Calculated properties

Task: estimate the PET-OMat-S+D3(BJ) (machine-learned potential) result for rutile GeO$_2$ (+1% [001] uniaxial strain).
Answer: volume per atom 9.6 Å³ per atom
Measurements on unstrained GeO2 (P42/mnm) find a volume of 9.22 Å³/atom (diffraction).